DFT-HSE06 run on CaLuCuS3 (space group Cmcm, no. 63), lattice parameters set to CaScCuS3 values finished: theoretical band gap E_g = 2.15 eV
MACE-MPA-0 (machine-learned potential) run on V2Rh3 (space group I4/mmm, no. 139) finished: formation energy from the elements = -0.35 eV/atom
DFT-PBEsol run on Ni2PtAl3 (space group P3m1, no. 156) finished: near-Fermi-level density of states (DOS, window half-width ≈ 0.2 eV) = 0.500 states/eV per atom, isotropic shear modulus μ (Hill approximation) = 64.86 GPa, VRH-averaged elastic modulus E = 170.8 GPa, C11 = 229.7 GPa, C12 = 124.1 GPa, C13 = 91.54 GPa
LAK run on LaCr4Se8 (space group R-3m, no. 166), magnetic ordering: ferromagnetic finished: near-Fermi-level density of states (DOS, window half-width ≈ 0.4 eV) = 0.269 states/eV per atom, DOS spin polarization near E_F = 76.29 %, largest local spin magnetic moment μ_spin = 3.124 μB
DFT-PBEsol run on Zr3TiSb2As2 (space group P3m1, no. 156), P3m1 ordered phase, 20% dissimilar pairs finished: average volume per atom = 20.9 Å^3/atom
HSE06+D3(BJ) run on AsTe2 (space group C2/m) (remark: doubtful: the k-points may have missed a band edge, or a crossing of bands) finished: theoretical band gap E_g = 0.48 eV
DFT-PBEsol run on Mg4Co8Al3Si (space group Pm-3m, no. 221) finished: lowest Γ-point phonon frequency excluding acoustic modes (imaginary reported as negative) = 140.8 cm-1
DFT-PBEsol run on Cd3SnS2Se2 (space group Pmm2), on the lattice of Pb3SnS2Se2 finished: near-Fermi-level density of states (DOS, window half-width ≈ 0.2 eV) = 0.130 states/eV per atom
vdW-DF2 run on C15H15N3O2 (space group P-1, no. 2), P = 4 GPa finished: theoretical lowest direct band-gap energy E_dir = 1.287 eV
rVV10 run on C6H7FO3 (space group P1), at 4 GPa finished: average volume per atom = 7.1 Å^3/atom; vs experiment: C6H7FO3 (P1) at ambient pressure: volume = 8.39 Å³/atom (150 K, diffraction)
DFT-PBEsol run on MgRuO4 (space group I41/amd) finished: largest local spin magnetic moment μ_spin = 0.867 μB, median photon energy hν for optical transitions = 0.960 eV
r²SCAN+D3(BJ) run on C12H10N2Te2 (space group P1, no. 1) (remark: without LO-TO splitting) finished: highest phonon wavenumber at q = 0 (without LO–TO splitting) = 3127 cm-1
DFT-PBEsol run on CdZrN2 (space group I41/amd), +1.5% uniaxial strain along [001], other dimensions held finished: strain energy = 1.261 meV per atom, σ (uniaxial, tension positive) = 2.638 GPa
DFT-HSE06 run on Ni4Mo3WO16 (space group C2, no. 5) finished: largest local spin magnetic moment μ_spin = 1.720 μB
DFT-r2SCAN run on Cs4PtO4 (space group C2/m), +1.5% biaxial strain in the (001) plane finished: cell parameter a = 10.44 Å, b-axis length = 6.814 Å, lattice constant c = 6.635 Å, mass density = 5.854 g/cm^3, average distance from each atom to its closest neighbor = 2.402 Å, shortest O–neighbor distance in the first coordination shell = 1.950 Å
DFT-r2SCAN run on KSnTe2 (space group I4/mcm) finished: near-Fermi-level density of states (DOS, window half-width ≈ 0.2 eV) = 0.290 states/eV per atom